Calculated properties

Task: estimate the HSE06 result for tetragonal SrCrO2 [P4/mmm, tetragonal] ((100) biaxial strain, ε = -1%).
Answer: total magnetic moment per atom 0.00 μB per atom

Task: estimate the PBEsol+SOC result for BaLaMn2S5 [P4/mmm].
Answer: total magnetic moment per atom 0.94 μB per atom

Task: estimate the HSE06 result for monoclinic K6Fe2O5 [Cm, monoclinic] (+1.6% uniaxial deformation along [001], cell otherwise fixed).
Answer: total magnetic moment per atom 0.00 μB per atom

Task: estimate the vdW-DF result for Fe2Pd3Ni3 [Pmmm].
Answer: total magnetic moment per atom 1.14 μB per atom

Q: What does r²SCAN give for monoclinic MoAu5 [P2/m, monoclinic]?
A: The total magnetic moment per atom is 0.00 μB per atom.

Task: estimate the PBEsol result for tetragonal Nb3Cr5C4 [P4mm, tetragonal] (ferromagnetic order).
Answer: total magnetic moment per atom 0.16 μB per atom

Task: estimate the HLE17 result for monoclinic CrSeBr [C2/m, monoclinic] (fixed CrTeBr cell).
Answer: total magnetic moment per atom 1.00 μB per atom

Q: What does HSE06 give for tetragonal MnFe2In3 [P4/mmm, tetragonal] (remark: not the ground state)?
A: The total magnetic moment per atom is 1.49 μB per atom.

Q: What does r²SCAN give for monoclinic Co3NiAl2 [Cm, monoclinic] ((100) biaxial strain, ε = +0.8%)?
A: The total magnetic moment per atom is 0.83 μB per atom.

Q: What does r²SCAN give for Sc3Co2Ga [P4/mmm] (spins alternating (100) planes)?
A: The total magnetic moment per atom is 0.00 μB per atom.

Task: estimate the PBEsol result for cubic MnPtCoGe [F-43m, cubic].
Answer: total magnetic moment per atom 1.34 μB per atom

Task: estimate the PBEsol result for trigonal CoNi4Al5 [P3m1, trigonal] (at 4 gigapascals).
Answer: total magnetic moment per atom 0.11 μB per atom

Task: estimate the OFR2 result for cubic Mn3Sn [Fm-3m, cubic] (ε_[001] = -1.5%, uniaxial) (remark: not the ground state).
Answer: total magnetic moment per atom 1.77 μB per atom

Q: What does HSE06+D3(BJ) give for MnBr2 [C2/m]?
A: The total magnetic moment per atom is 0.00 μB per atom.

Q: What does HSE06 give for monoclinic CrAsS4 [C2/m, monoclinic] (initialized in the C2 phase)?
A: The total magnetic moment per atom is 0.50 μB per atom.

Task: estimate the PBEsol result for orthorhombic TiVO4 [Pmc21, orthorhombic] (fixed NbVO4 cell).
Answer: total magnetic moment per atom 0.17 μB per atom

Task: estimate the r²SCAN result for tetragonal Co8Ge [I4/mmm, tetragonal].
Answer: total magnetic moment per atom 1.56 μB per atom

Task: estimate the r²SCAN result for tetragonal SmFe2C2 [I4/mmm, tetragonal] ((100) biaxial strain, ε = +1.5%) (remark: doubtful).
Answer: total magnetic moment per atom 0.94 μB per atom

Task: estimate the HSE06 result for trigonal Pb2NiF6 [P-3m1, trigonal].
Answer: total magnetic moment per atom 0.22 μB per atom

Task: estimate the r²SCAN result for cubic MoCoSi [F-43m, cubic].
Answer: total magnetic moment per atom 0.30 μB per atom

Q: What does PBEsol give for cubic Ba2LaCoO6 [Fm-3m, cubic] ((001) biaxial strain, ε = -1%)?
A: The total magnetic moment per atom is 0.20 μB per atom.

Q: What does mBEEF give for L10-ordered FeAu?
A: The total magnetic moment per atom is 1.55 μB per atom.

Q: What does r²SCAN give for orthorhombic Co3Zn [Imm2, orthorhombic]?
A: The total magnetic moment per atom is 1.27 μB per atom.

Task: estimate the PBEsol result for Heusler FeCo2Ga (at 3 gigapascals).
Answer: total magnetic moment per atom 1.25 μB per atom
In the lab, FeCo2Ga (Fm-3m) at ambient pressure shows a saturation moment per atom of 1.26 μB.